Calculated properties

PbGeSe3 (P3m1), +1.5% biaxial strain in the (0001) plane by r2SCAN+rVV10 (remark: doubtful: it relaxed to a cell whose proportions differ from the given one's by over 8%) → volume 25.2 Å³ per atom
double perovskite Ba2CaMoO6, +3% equibiaxial strain in (001), other strain components zero by HSE06@PBE → computed band gap 3.73 eV
Ti2ZrS6 (P-3m1), on the lattice of Hf2ZrS6 by PBE+D3(BJ) → computed band gap 0.25 eV
monoclinic IrNi3Ge2Si2 (Pm) by MACE-MPA-0 (machine-learned potential) → lowest optical phonon at the zone centre (negative if imaginary) 98.89 cm⁻¹
tetragonal W3SeO12 (P4) by WC (remark: doubtful: it includes the strain energy of another functional's geometry) → formation energy -1.65 eV per atom
cubic Zr4Co7Ge6 (Im-3m), biaxially strained by +1.6% in the (001) plane by LDA → density of states within about 0.4 eV of the Fermi level 0.532 states/eV per atom
Zr2GeO6 (P-3m1) by rigid-ion Morse (force field) → volume 10.4 Å³ per atom
tetragonal tungsten silicide (I4/mmm) by PET-MAD-S 1.6 (machine-learned potential) → volume 13.3 Å³ per atom [measured: volume 13.48 Å³/atom (diffraction)]
HfSiC2 (P63mc), +1% biaxial strain in the (0001) plane by LDA → energy relative to the unstrained cell 2.720 meV/atom, mean in-plane stress, positive in tension 3.416 GPa
hexagonal Al3GaN4 (P6_3mc) by PBE → volume 10.9 Å³ per atom
tetragonal GeTiO4 (P-4m2) by PBE → mean electron effective mass 0.38 electron masses
tetragonal HfZr3S8 (I-42m) by SevenNet-0+D3(BJ) (machine-learned potential) → formation energy -1.55 eV per atom
Ga2TeSe (P-3m1), +1% biaxial strain in the (0001) plane by MACE-MPA-0+D3(BJ) (machine-learned potential) → energy relative to the unstrained cell 1.399 meV/atom, mean in-plane stress, positive in tension 0.817 GPa
A15 Nb3Ga (Pm-3n) by MS2 → formation energy -0.22 eV per atom
PdTa2S3Se3, sheet, +1.2% uniaxial strain in its plane, at right angles to a shortest lattice vector by PBE (remark: doubtful) → work function 5.33 eV
CuAu-ordered InGaP2 by GFN1-xTB (tight binding) → volume 24.1 Å³ per atom